Calculated properties

Crystal; Space group; System; experiment; Method; Remark; Volume [Å³ per atom]
VAs2; I4/mmm; -; -; vdW-DF3-opt1; -; 15.4
BaCdTiSe₄; P2₁/m, monoclinic; -; -; r²SCAN; -; 29.4
C₁₆H₄Cl₄N₄; P-1, triclinic; at 1.5 GPa; C16H4Cl4N4 (P-1) at ambient pressure: volume 12.89 Å³/atom (296 K, diffraction); rVV10; -; 11.5
ordered Sn₀.₅Ge₁.₅C₃; Imm2, orthorhombic; -; -; r²SCAN; -; 11.5
ScTa₅; P-62m, hexagonal; at 1 GPa; -; PBEsol; -; 18.5
ordered NiGe₀.₅Si₀.₅; Pmc2₁, orthorhombic; +0.8% strain applied along the [100] axis; -; PET-OMat-S (machine-learned potential); -; 12.9
As₂SeO₆; Ccce, orthorhombic; -; -; PBEsol; -; 11.5
Zr₄PbSiN₂; P2/m, monoclinic; -; -; PBEsol; -; 16.5
HfSe₂; Pa-3, cubic; -; -; optPBE-vdW; -; 24.3
TiNbGe₂Si₂; C2, monoclinic; -1.6% strain applied along the [010] axis; -; PET-OMAD-S (machine-learned potential); -; 14.7
ScPt₂Pb; Cmcm, orthorhombic; -; -; HSE03; -; 19.5
GaInO₃; P2/m, monoclinic; -; GaInO3 (P63/mmc): volume 11.42 Å³/atom (diffraction); MACE-MPA-0 (machine-learned potential); -; 18.5
NbV2P; Cmcm; -2% biaxial strain in the (001) plane; -; r²SCAN; -; 13.7
SrAlB₂O₆; R-3, rhombohedral; at 4 GPa; -; MACE-MPA-0 (machine-learned potential); -; 11.0
Mg₃Y₂Lu₂Co₂; C2/m, monoclinic; 75% unlike-species pairs, C2/m ordering; -; PET-OMat-S (machine-learned potential); -; 23.3
Ta₃Nb₄Co₆; R-3m, rhombohedral; -0.75% equibiaxial strain in (0001); -; r²SCAN; -; 13.9
SiGe; P-6m2; +1.5% biaxial strain in the (10-10) plane; -; PET-MAD-S 1.6 (machine-learned potential); -; 21.9
In2Al4As5Sb; P3m1; at 2 GPa; -; HSE06; -; 25.0
TiRh; P4/mmm, tetragonal; +2% equibiaxial strain in (001); unstrained TiRh (P4/mmm): volume 14.60 Å³/atom (diffraction); r2SCAN-L; -; 15.0
chalcostibite CuSbS2; Pnma; -2.4% uniaxial strain along [010]; unstrained CuSbS2 (Pnma): volume 20.69 Å³/atom (diffraction); HSE06; -; 20.7
MgCdZn₅O₇; R3m, rhombohedral; at 10 GPa; -; mBEEF; doubtful: the differences between the cells may be largely numerical noise or rounding; 11.8
Hf₂Co₄MgZn; Amm2, orthorhombic; -; -; PBEsol; -; 13.5
CuGe₂As₃; Imm2, orthorhombic; -; -; HSE06; -; 22.1
ZnSiO3; Amm2; -; ZnSiO3 (C2/c): volume 11.05 Å³/atom (diffraction); PBEsol; -; 13.1
ordered Sn₀.₂₅Ge₀.₁₂₅Si₀.₆₂₅; Imm2, orthorhombic; -; -; r²SCAN; -; 23.9
C₁₀H₁₂O₈; P-1, triclinic; at 4 GPa; C10H12O8 (P-1) at ambient pressure: volume 9.75 Å³/atom (110 K, diffraction); PET-OMAD-S+D3(BJ) (machine-learned potential); -; 7.9
ordered In₀.₅Ga₀.₅Sb; R3m, rhombohedral; -; -; PBEsol; -; 31.6
Co6NiSn2Si2; P3m1; -; -; r²SCAN; -; 12.7
TiCrMn₂Rh₁₂; I4/mmm, tetragonal; -; -; PBEsol; -; 13.3
InScPt₂Ga₂; P-3m1, trigonal; at 5 GPa; -; r²SCAN; -; 16.7
Ge₂Bi₂Te₅; Cm, monoclinic; -0.8% equibiaxial strain in (100); -; MACE-MPA-0 (machine-learned potential); -; 33.4
EuGe2-type BaSi₂; -; -; volume 25.20 Å³/atom (diffraction); PET-OMAD-S (machine-learned potential); -; 24.6